Computed values

## Ba2CaPbTi4O12 (#139)
r2SCAN+rVV10 results
remark: doubtful: it includes the strain energy of another functional's geometry
formation enthalpy: -3.3 eV per atom

## Th2Cu (#140)
PET-OMat-S (machine-learned potential) results
remark: without LO-TO splitting
highest Γ-point phonon frequency: 132 cm^-1

## HfNBr (Pmmn), sheet, 2 layers
PBE+D3(BJ) results
mean nearest-neighbour distance: 2.327 Å
thickness d from the bottommost to the topmost atom: 14.52 Å
average spacing between adjacent layers: 8.636 Å

## Mo2Ag2Cu (I4mm), neutral Ag-on-Cu antisite, 25-atom cell, from the pure elements
r2SCAN meta-GGA results
energy of formation: 0.6 eV

## GeSi5 (#156), As_Ge (site 2 of 2), 1/6 substitution
GGA-PBE results
unit-cell edge length a: 3.887 Å
lattice parameter c: 19.18 Å
average distance from the dopant site to its 4 nearest neighbors: 2.442 Å
relative change in mean atomic volume: 0.262 %

## 6H-carborundum (#186), B_C (site 1 of 3), 1/24 substitution
SevenNet-l3i5 (machine-learned potential) results
substitution energy: 1.7 eV

## ordered Pb2Sn0.25Si0.25Ge0.5 (#139)
r2SCAN meta-GGA results
atomic volume: 31 Å³/atom

## La4ScAlLu2O12 (#8)
SevenNet-l3i5+D3(BJ) (machine-learned potential) results
atomic volume: 14 Å³/atom

## Zr3CN (#161), O_N, 1/6 substitution
GGA-PBEsol results
substitution energy: -1.9 eV

## tungstia (#129)
GGA-PBEsol results
atomic volume: 14 Å³/atom
experiment: volume 13.83 Å³/atom (diffraction)

## rock salt columbium carbide (#225), N_C, with 12.5% nitrogen
rev-vdW-DF2 results
density of states within about 0.4 eV of the Fermi energy: 0.339 states/eV per atom

## Cs2Tl2Cl3F3 (R3m)
GGA-PBE results
electron band mass: 0.66 m₀